Simulation summary

| crystal | space group | system | experimental value | functional | remark | highest zone-center phonon [cm-1] |
|---|---|---|---|---|---|---|
| Ni$_6$SiS$_2$ | #107 | - | - | PET-OMat-S (machine-learned potential) | without LO-TO splitting | 442 |
| Co2Pd2Fe | R3m | - | - | PET-OMat-S (machine-learned potential) | without LO-TO splitting | 253 |
| WSSe | P-3m1 | +3% shear strain between [1-100] and [11-20] | WSSe (Janus 2H-type monolayer, P3m1): highest zone-centre phonon = 420 cm⁻¹ (monolayer, 298 K, Raman) | PBE+D3(BJ) | without LO-TO splitting | 421 |
| ZnAgZrC$_2$ | #119 | - | - | PET-OMAD-S (machine-learned potential) | without LO-TO splitting | 647 |
| rutile-type SiO$_2$ | - | at 5 GPa | SiO2 (rutile (stishovite), P42/mnm) at ambient pressure: highest zone-centre phonon = 967 cm⁻¹ (Raman scattering) | PBE | without LO-TO splitting | 926 |
| PtCo$_2$Fe$_3$ | #65 | - | - | PET-OMat-S (machine-learned potential) | without LO-TO splitting | 254 |
| In$_2$Sc$_3$N$_5$ | #139 | - | - | PET-OMAD-S (machine-learned potential) | without LO-TO splitting | 605 |
| WZrC2 | P3m1 | - | - | MACE-MPA-0 (machine-learned potential) | without LO-TO splitting | 673 |